K2MgTiTe4 (I-42m, no. 121)
functional: PET-OMAD-S (machine-learned potential)
elastic constant C44: 9.71 GPa
Poisson's ratio (Hill average): 0.268
longitudinal speed of sound in a polycrystal: 2.829 km/s
transverse speed of sound in a polycrystal: 1.593 km/s
elastic Debye temperature: 165.7 K

AlB2-type ScB2 (P6/mmm, no. 191), +1.5% [0001] uniaxial strain
functional: DFT (PBEsol)
mean transverse strain: -0.184 %

MgCdHg2Te4 (I-42m, no. 121)
functional: DFT (PBEsol)
remark: doubtful: two programs disagree under PBEsol
mean lattice thermal conductivity at 300 K: 1.295 W/(m K)
lattice thermal conductivity across the c axis at 300 K: 1.394 W/(m K)
lattice thermal conductivity along the c axis at 300 K: 1.099 W/(m K)
mean lattice thermal conductivity at 300 K with a single isotope of each element: 1.301 W/(m K)

ScInS2 (P63/mmc, no. 194), -1.5% isotropic strain within the (0001) plane
functional: DFT (PBEsol)
energy relative to the unstrained cell: 3.574 meV/atom
mean in-plane stress, positive in tension: -1.748 GPa

rock-salt SrO (Fm-3m, no. 225), +0.8% isotropic strain within the (001) plane
functional: DFT-LDA
remark: without LO-TO splitting
highest zone-center phonon: 232 cm⁻¹
expt.: unstrained SrO (Fm-3m): highest zone-centre phonon = 224 cm⁻¹

NdInOSe2 (P4/nmm, no. 129)
functional: PBEsol+SOC
magnetic moment: 0.57 μB per atom

Hf3PtAl3Si2 (P-62m)
functional: hybrid DFT (HSE06)
density of states within about 0.2 eV of the Fermi level: 0.575 states/eV per atom

TaSi2C3 (P63mc, no. 186)
functional: optB88-vdW
density of states within about 0.4 eV of the Fermi level: 0.286 states/eV per atom

ScIrGa5 (P4/mmm, no. 123)
functional: HISS
volume: 16.8 Å³ per atom

Si4Ge3Sn (R3m, no. 160)
functional: hybrid DFT (HSE06)
volume: 22.8 Å³ per atom

Y2BiO2 (I4/mmm), +1.5% uniaxial strain along [100]
functional: DFT (PBEsol)
density of states within about 0.2 eV of the Fermi level: 0.121 states/eV per atom
uniaxial stress, positive in tension: 1.094 GPa

Ti4Fe (I4/m, no. 87), at p = 3 GPa
functional: DFT (PBEsol)
lowest optical phonon at the zone centre (negative if imaginary): 100.2 cm⁻¹

NaCaLuH6 (P-6), -1% biaxial strain in the (0001) plane
functional: DFT (r2SCAN)
strain normal to the (0001) plane: 0.329 %

InGaAl2N4 (R3m, no. 160)
functional: HISS
calculated band gap: 2.95 eV

Hf2Nb2VN5 (P3m1)
functional: HISS
density of states within about 0.2 eV of the Fermi level: 0.278 states/eV per atom

RbKGaF5 (Pmmm, no. 47)
functional: PBEsol+D3
formation energy: -2.85 eV per atom